{"formula": "CaMgPH", "sg": "R-3m", "case": "biaxial ε_∥ = -1%, (0001) plane", "xc": "HLE17", "hole effective mass (harmonic mean over directions) [m0]": 0.552}
{"formula": "C4H8N10O8", "sg": "P-1", "case": "+0.8% biaxial strain in the (010) plane", "xc": "rVV10", "strain-induced change in total energy [meV/atom]": 0.109, "average in-plane normal stress (+ tensile, − compressive) [GPa]": 0.221}
{"formula": "NiCo6Ag", "sg": "P4/mmm", "xc": "DFT (PBEsol)", "electronic DOS in a window of about ±0.2 eV centered on the Fermi energy [states/eV per atom]": 1.169, "spin polarization near E_F [%]": -74.10, "largest on-site spin moment [Bohr magnetons]": 1.719}
{"formula": "InB4N2Sb3", "sg": "R3m", "xc": "r2SCAN meta-GGA", "electronic DOS in a window of about ±0.2 eV centered on the Fermi energy [states/eV per atom]": 0.162}
{"formula": "LaCrO3", "sg": "R-3c", "xc": "r2SCAN meta-GGA", "E_f [eV atom⁻¹]": -3.22, "expt.": "LaCrO3 (Pnma): formation enthalpy = -1536 kJ/mol (298.15 K, from solid-state cell emf measured at 875-1175 K)"}
{"formula": "O", "sg": "Cmme", "xc": "rVV10", "calculated band gap [eV]": 0.68}
{"formula": "NiGe", "sg": "P213", "xc": "SCAN+rVV10", "E_f [eV atom⁻¹]": -0.21}
{"formula": "K3NbO2SeS", "sg": "Cmc21", "xc": "HSE12s", "remark": "doubtful: it includes the strain energy of another functional's geometry", "E − E(Cm ordering) [meV/atom]": 0.484}
{"formula": "B19 MoIr", "xc": "DFT (PBEsol)", "electronic DOS in a window of about ±0.2 eV centered on the Fermi energy [states/eV per atom]": 0.666, "average electron speed at the Fermi level [10⁵ m/s]": 5.509}
{"formula": "Ni3CuAl2", "sg": "P3m1", "case": "biaxial ε_∥ = -1.2%, (11-20) plane", "xc": "r2SCAN meta-GGA", "calculated band gap [eV]": 0.00}
{"formula": "NbNiSi", "sg": "Imm2", "xc": "SevenNet-0 (machine-learned potential)", "remark": "without LO-TO splitting", "highest phonon wavenumber at q = 0 (without LO–TO splitting) [cm^-1]": 365}
{"formula": "Cd2OSe", "sg": "P4/nmm", "xc": "MS1", "E_f [eV atom⁻¹]": -0.69}
{"formula": "Mo2TiN", "sg": "P63/mmc", "xc": "DFT (PBEsol)", "volume [Å³/atom]": 13.4}
{"formula": "C7H5NS5", "sg": "P-1", "case": "[100] axis strained uniaxially by -1%", "xc": "rVV10", "remark": "doubtful", "hole effective mass (harmonic mean over directions) [m0]": 1.631}
{"formula": "Tl2PbBr4", "sg": "C2/m", "case": "[100] axis strained uniaxially by -1.2%", "xc": "mBEEF", "volume [Å³/atom]": 38.2}
{"formula": "InGa6As3Sb4", "sg": "R3m", "xc": "DFT (PBEsol)", "E_f [eV atom⁻¹]": -0.14}
{"formula": "CrAu2", "sg": "Pnma", "xc": "HSE06 hybrid DFT", "remark": "not the ground state", "E_f [eV atom⁻¹]": -0.07}
{"formula": "Ni2PdSn2", "sg": "P3m1", "case": "+1% biaxial strain in the (0001) plane", "xc": "DFT-LDA", "electronic DOS in a window of about ±0.2 eV centered on the Fermi energy [states/eV per atom]": 0.461}
{"formula": "Mg2Al2ZnS6", "sg": "C2/m", "xc": "HSE06 hybrid DFT", "calculated minimum direct band gap [eV]": 2.875}
{"formula": "InAl6Sb7", "sg": "R3", "case": "lattice parameters set to InGa6Sb7 values", "xc": "HSE06 hybrid DFT", "mean nearest-neighbor separation [Å]": 2.669, "⟨d⟩ from the Al site to its 4 NNs [Å]": 2.664}
{"formula": "NaFeHfTe4", "sg": "Cm", "xc": "DFT-LDA", "electronic DOS in a window of about ±0.2 eV centered on the Fermi energy [states/eV per atom]": 0.898, "spin polarization near E_F [%]": -51.20, "largest on-site spin moment [Bohr magnetons]": 1.505}
{"formula": "Ba5SrLa2In8", "sg": "I4/mmm", "case": "biaxial ε_∥ = +2%, (100) plane", "xc": "DFT (PBEsol)", "volume [Å³/atom]": 35.2}
{"formula": "Rb2GeBr3Cl2I", "sg": "P1", "xc": "rMGGAC", "onset of the high-absorption region (α ≥ 10/μm) [eV]": 5.514, "spectral reflectance at 589 nm [%]": 9.907, "refractive index n (λ = 589 nm)": 1.891, "extinction coefficient κ (λ = 589 nm)": 0.195, "refractive index n (λ = 193 nm)": 2.059, "extinction coefficient κ (λ = 193 nm)": 0.665}
{"formula": "CoRhPtNi", "sg": "Pmmm", "xc": "OFR2", "remark": "doubtful: it includes the strain energy of another functional's geometry", "E_f [eV atom⁻¹]": -0.02}